Simulation summary

With PBEsol, we obtain for N substituting for O (site 5 of 5) in NbVO5 [Cc] (1 in 20) a theoretical widest gap near the Fermi level of 0.952 eV and a theoretical gap between filled and empty levels of 0.383 eV.
Calculations on P substituting for Te (site 3 of 3) in a sheet of Sb4Se3Te3 (1 in 6) with TPSS yield a theoretical widest gap near the Fermi level of 0.588 eV and a theoretical gap between filled and empty levels of 0.000 eV.
With PBE0, we obtain for a neutral missing tellurium atom (next to 1 Cd, 2 Mg and 1 Zn) in monoclinic Mg₂CdZnTe₄ [Cm, no. 8] (32-atom cell) a theoretical widest gap near the Fermi level of 2.949 eV and a theoretical gap between filled and empty levels of 2.949 eV.
Calculations on nitrogen at the oxygen position in stishovite (SiO₂) (under +1% of biaxial strain in the (001) plane, 3.12% N) with HSEsol yield a theoretical widest gap near the Fermi level of 4.403 eV, a theoretical gap between filled and empty levels of 2.839 eV, a net spin moment of the cell of 1 μB and a largest spin moment on one atom of 0.597 μB. Experimentally, undoped SiO2 (P42/mnm) has an optical gap of 8.75 eV (single crystal, 290 K, optical absorption threshold).
Calculations on scandium at the titanium position in trigonal TiAsCl [P3m1, no. 156] (under -1% of biaxial strain in the (0001) plane, 1 in 9) with PBE+D3(BJ) yield a theoretical widest gap near the Fermi level of 0.207 eV and a theoretical gap between filled and empty levels of 0.000 eV.
With PBEsol+D3, we obtain for magnesium at the aluminum position (next to 3 As and 1 Sb) in rhombohedral Al₂AsSb [R3m, no. 160] (1 in 14) a theoretical widest gap near the Fermi level of 0.590 eV and a theoretical gap between filled and empty levels of 0.000 eV.
With WC, we obtain for a neutral arsenic-on-indium antisite in InAs (32-atom cell) a theoretical widest gap near the Fermi level of 0.354 eV and a theoretical gap between filled and empty levels of 0.354 eV. In the lab, undoped InAs (F-43m) shows a band gap of 0.35 eV (298 K).
With HSE06@PBE, we obtain for rhombohedral InAl₃O₆ [R3, no. 146] a theoretical widest gap near the Fermi level of 5.194 eV and a theoretical gap between filled and empty levels of 5.194 eV.
With PBEsol, we obtain for a neutral missing lutetium atom in zircon-type LuAsO₄ (48-atom cell) a theoretical widest gap near the Fermi level of 3.666 eV and a theoretical gap between filled and empty levels of 0.000 eV.
With HSE06@PBE, we obtain for a neutral Se vacancy (site 3 of 5) in Cd4Zn2SSe5 [P3m1] (36-atom cell) a theoretical widest gap near the Fermi level of 1.741 eV and a theoretical gap between filled and empty levels of 1.741 eV.
With HSE06, we obtain for a neutral missing zinc atom in monoclinic CaZnF₄ [C2/c, no. 15] (24-atom cell) a theoretical widest gap near the Fermi level of 6.957 eV, a theoretical gap between filled and empty levels of 0.710 eV, a net spin moment of the cell of 2 μB and a largest spin moment on one atom of 0.248 μB.
With PBE, we obtain for beta-Si₃N₄ [P6₃/m, no. 176] a theoretical widest gap near the Fermi level of 4.208 eV and a theoretical gap between filled and empty levels of 4.208 eV. Experimentally, Si3N4 (amorphous) has a band gap of 5.0 eV (298 K).